Simulation summary

Within MACE-MPA-0 (machine-learned potential), rhombohedral Sn2CGe in No. 160 is found to have a heat of formation of 0.58 eV per atom.
LiSbSe2 in P21/m was studied in DFT (PBE), where its heat of formation equals -0.62 eV per atom.
Within PBE+D3(BJ), trigonal SnSiC2 in No. 156 (remark: doubtful: it includes the strain energy of another functional's geometry) is found to have a heat of formation of 0.43 eV per atom.
Within DFT (PBE), monoclinic Al3GaPAs3 in No. 6 is found to have a heat of formation of -0.50 eV per atom.
Within WC, CdZn5S3Se3 in P3m1 (remark: doubtful: it includes the strain energy of another functional's geometry) is found to have a heat of formation of -0.64 eV per atom.
Within DFT (PBEsol), monoclinic CoPdGeSi in No. 4 is found to have a heat of formation of -0.36 eV per atom.
columbite-type SnO2 was studied in PBE+D3 (remark: doubtful: it includes the strain energy of another functional's geometry), where its heat of formation equals -1.49 eV per atom. In the lab, SnO2 (rutile, P42/mnm) shows a formation enthalpy of -138.8 kcal/mol, or -2.006 eV/atom.
Within TPSS, monoclinic Sn3Pb3Ge6Si8 in No. 6 (remark: doubtful: it includes the strain energy of another functional's geometry) is found to have a heat of formation of 0.26 eV per atom.
Within PET-OMat-S+D3(BJ) (machine-learned potential), cubic Sn3SiC4 in No. 215 is found to have a heat of formation of 0.51 eV per atom.
Within PW91, orthorhombic Al2AsSb in No. 31 is found to have a heat of formation of -0.35 eV per atom.
Within DFT (PBEsol), monoclinic LaScTa2O8 in No. 8 is found to have a heat of formation of -3.20 eV per atom.
Within DFT (PBE), monoclinic In4AlSb2As3 in No. 5 is found to have a heat of formation of -0.21 eV per atom.
Within SCAN, monoclinic MgCd2HgTe4 in No. 8 (remark: doubtful: it includes the strain energy of another functional's geometry) is found to have a heat of formation of -0.53 eV per atom.
A nanosheet of rhombohedral SnSb2Te4 in No. 166 (1 layer) was studied in DFT-LDA, where its heat of formation equals -0.11 eV per atom.
A nanosheet of Sn4S2TeSe was studied in DFT (PBE), where its heat of formation equals -0.30 eV per atom.
A nanosheet of monoclinic ZrSnSSe3 in No. 8 (1 layer) was studied in PET-MAD-S 1.6+D3(BJ) (machine-learned potential), where its heat of formation equals -0.97 eV per atom.
Within PBE+D3(BJ), In2GaAl3P6 in P31m (remark: doubtful: it includes the strain energy of another functional's geometry) is found to have a heat of formation of -0.40 eV per atom.
Within MACE-MPA-0+D3(BJ) (machine-learned potential), a nanosheet of rhombohedral SnZnTe2 in No. 160 (1 layer) is found to have a heat of formation of -0.12 eV per atom.
rocksalt ZrN in No. 225 was studied in DFT (PBE), where its heat of formation equals -1.76 eV per atom. Experimentally, it has a formation enthalpy of -372 kJ/mol (298 K).
tetragonal TlS in I4/mcm was studied in DFT (PBEsol), where its heat of formation equals -0.22 eV per atom. In the lab, it shows a formation enthalpy of -52.72 kJ/mol (298 K).
cubic Cs2NbSbO6 in No. 225 was studied in DFT-LDA, where its heat of formation equals -2.20 eV per atom.
Within MACE-MPA-0 (machine-learned potential), a nanosheet of orthorhombic WTe2 (1 layer) (remark: doubtful: it includes the strain energy of another functional's geometry) is found to have a heat of formation of -0.13 eV per atom.
A nanosheet of rhombohedral Hg2AsI in No. 160 (1 layer) was studied in PET-MAD-S 1.6 (machine-learned potential) (remark: doubtful: it includes the strain energy of another functional's geometry), where its heat of formation equals -0.11 eV per atom.
Within PBE+D3(BJ), monoclinic SnSiS2Se2 in No. 6 is found to have a heat of formation of -0.44 eV per atom.
Within RPBE, antifluorite Ir2P (remark: doubtful: it includes the strain energy of another functional's geometry) is found to have a heat of formation of -0.32 eV per atom.
monoclinic Ga2Al2AsP3 in No. 6 was studied in WC, where its heat of formation equals -0.46 eV per atom.
Within SevenNet-0+D3(BJ) (machine-learned potential), monoclinic Y3In3Al2N8 in No. 8 is found to have a heat of formation of -0.89 eV per atom.
Within DFT (r2SCAN), Ni6AsP2 in P-6 (remark: doubtful: it includes the strain energy of another functional's geometry) is found to have a heat of formation of -0.43 eV per atom.
Within DFT (PBEsol), cubic ScTi3N4 in No. 221 is found to have a heat of formation of -1.96 eV per atom.
Within SevenNet-l3i5 (machine-learned potential), Ga3Al2InN6 in P31m is found to have a heat of formation of -0.72 eV per atom.
hexagonal NiFe in No. 187 was studied in DFT (PBEsol), where its heat of formation equals 0.02 eV per atom.
Within DFT (PBEsol), orthorhombic FeTeS in No. 31 is found to have a heat of formation of -0.40 eV per atom.